Calculated properties

PBE+D3(BJ) predicts that S$_\text{Se}^{×}$ in NbSSe (P$\bar{6}$m2, #187) (24-atom cell) (remark: doubtful) has a density of states within about 0.4 eV of the Fermi level of 0.697 states/eV per atom. PBE predicts that a (100) slab of TiTaO$_4$ (titanium tantalum oxide) (I$\bar{4}$m2, #119) (5.9 Å film) has a surface energy of 0.76 J/m². PBEsol predicts that the Rb-Hg compound RbHg$_2$ (Imma, #74) has a density of states within about 0.2 eV of the Fermi level of 0.557 states/eV per atom. PBE gives Zr$_\text{Ru}^{×}$ in B2 RuZr (32-atom cell) a density of states within about 0.4 eV of the Fermi level of 0.512 states/eV per atom. PBE gives the (10-10) surface of Cd3Hg3S3TeSe2 (P31m) (12.8 Å film) an ionization potential of 5.48 eV. PBE predicts that a (010) slab of ordered Hf$_{0.5}$Zr$_{0.5}$O$_2$ (Pc, #7) (15.1 Å film) has an ionization potential of 7.06 eV. PBE gives the (11-20) surface of GeSi3C3Sn (P3m1) (8.4 Å film) a work function of 4.66 eV. LDA predicts that ordered Mg$_{0.25}$Cd$_{0.25}$Hg$_{0.25}$Zn$_{0.25}$S (P3, #143) has a hole mass (harmonic mean over directions) of 0.359 m_e. revPBE predicts that the (11-20) surface of alpha-LiAlO2 (R-3m) (7.1 Å film) has an electron affinity of 2.15 eV. LAK predicts that the (110) surface of YSc4N5 (I4/m) (15.3 Å film) has an electron affinity of 3.36 eV. r2SCAN predicts that a (11$\bar{2}$0) slab of ordered In$_{0.4}$Ga$_{0.4}$Al$_{0.2}$P (R3m, #160) (8.0 Å film) has an ionization potential of 5.64 eV. PBEsol gives Al$_\text{Cd}$ in Mg$_2$SnCdSe$_4$ (magnesium tin cadmium selenide) (P4/mmm, #123) (1 in 4) a substitution energy of -0.12 eV. PBE gives a (100) slab of ordered Ge$_{0.25}$Si$_{0.75}$ (P2/m, #10) (6.4 Å film, hydrogen-capped) an ionization potential of 4.85 eV. r2SCANh gives CdO (F-43m) a computed widest gap near the Fermi level of 0.757 eV and a computed gap between filled and empty levels of 0.757 eV. In the lab, CdO (phase not stated) shows an optical gap of 2.1 eV (table mostly from optical gaps). rev-vdW-DF2 predicts that a (001) slab of δ-TiN (19.1 Å film) has a density of states within about 0.2 eV of the Fermi level of 0.417 states/eV per atom. EAM (force field) predicts that Ta (Im$\bar{3}$m, #229) has a volume of 18.0 Å³ per atom. In the lab, Ta (Im-3m) shows a volume of 18.06 Å³/atom (diffraction). PBE predicts that a (11$\bar{2}$0) slab of SnPb$_2$S$_2$Se (P3m1, #156) (4.3 Å film) has a mean distance to the nearest neighbour of 2.713 Å, a distance between the film's outermost nuclei of 2.190 Å and a shortest distance between two atoms of 2.638 Å. MACE-MPA-0+D3(BJ) (machine-learned potential) gives V$_\text{Li}^{×}$ (site 1 of 2) in ordered Li$_2$CdSi$_{0.5}$Ge$_{0.5}$O$_4$ (Pm, #6) (32-atom cell, from the pure elements) a formation energy of 4.69 eV. PBE+D3(BJ) predicts that V$_\text{Ir}^{×}$ in 1T-IrTe$_2$ (27-atom cell) has a mean outward shift of the defect site's first shell of neighbours of 0.062 Å and a largest shift of a host atom of 0.065 Å. PBEsol predicts that a (111) slab of fcc Ti (9.5 Å film) has a computed band gap of 0.00 eV. In the lab, bulk Ti (P63/mmc) shows a band gap of 0 eV (a metal, no gap). r2SCAN gives B$_\text{C}$ in Hf$_2$CSn MAX phase (1 in 8) (remark: doubtful) a substitution energy of 0.75 eV. PBEsol predicts that ordered CsPbBr$_{0.25}$Cl$_{2.75}$ (Pm, #6) has a hole mass (harmonic mean over directions) of 2.193 m_e and an energy of mixing from CsPbBr3 and CsPbCl3 in the Pnma structure of 0.494 meV/atom. PBEsol predicts that a (11$\bar{2}$0) slab of ZrMoN$_2$ (zirconium molybdenum nitride) (P$\bar{6}$m2, #187) (6.0 Å film) has a surface energy of 1.95 J/m². PBEsol predicts that a (11$\bar{2}$0) slab of ordered GaP$_{0.4}$As$_{0.6}$ (R3m, #160) (5.9 Å film) has a surface energy of 0.79 J/m². RPBE+D3 gives a (0001) slab of hexagonal Li$_3$Sb (4.2 Å film) an ionization potential of 2.85 eV. Measurements on Li3Sb (α, Na3As type, P63/mmc) find an ionisation energy of 3.9 eV (photoemissive threshold). PBE+D3 gives V$_\text{Ca}^{×}$ in CaSb$_2$ (calcium antimonide) (Cmcm, #63) (30-atom cell, Ca-rich) (remark: doubtful) a formation energy of 2.83 eV. PBEsol predicts that a (11$\bar{2}$0) slab of LiGaGe (lithium gallium germanide) (P6$_3$mc, #186) (6.3 Å film) (remark: doubtful) has a density of states within about 0.2 eV of the Fermi level of 0.227 states/eV per atom. PBE+D3(BJ) predicts that a two-dimensional (2D) nanosheet of TiSnSe$_4$ (titanium tin selenide) (P2$_1$/m, #11) (1 layer) has a cleavage energy of 0.42 J/m². PBEsol predicts that the (100) surface of NbWSi4 (C2/m) (16.1 Å film) has a work function of 4.31 eV. LDA predicts that the (11-20) surface of α-Zr (P63/mmc) (11.1 Å film) has a work function of 3.47 eV. In the lab, Zr (P63/mmc) shows a work function of 4.1 eV (thermionic emission). PET-OMAD-S (machine-learned potential) gives Sb substituting for Si in diamond cubic Si (Fd-3m) (1 in 32) a substitution energy of 0.87 eV. PBEsol predicts that a (101) slab of Pt-Pb compound PtPb$_4$ (P4/nbm, #125) (4.4 Å film) has a work function of 3.87 eV.